DFT results

crystal  space group  system  experiment  method  volume [Å³ per atom]
K2AgTlI4  P2/m, monoclinic  -  -  r²SCAN  40
Cs2KRbCa4Sb4  I4mm, tetragonal  -  -  MACE-MPA-0 (machine-learned potential)  41
wurtzite MgSe  P6_3mc, hexagonal  ε_biax = -2.4% in the (10-10) plane  -  GGA-PBEsol  26
BAl3P3As  Pm  -  -  GFN1-xTB (tight binding)  19
Mo2RuRh3Si2  I4mm, tetragonal  uniaxial strain ∥ [110]: -0.8%  -  r²SCAN  13
MgV2Te4  C2/m, monoclinic  -  -  r²SCAN  26
Sc3Os2Au  P4/mmm  -  -  PET-OMAD-S (machine-learned potential)  17
cubic diamond (C)  -  uniaxial strain ∥ [110]: -0.5%  unstrained C (Fd-3m): volume = 5.67 Å³/atom (323 K, diffraction)  PET-OMat-S (machine-learned potential)  6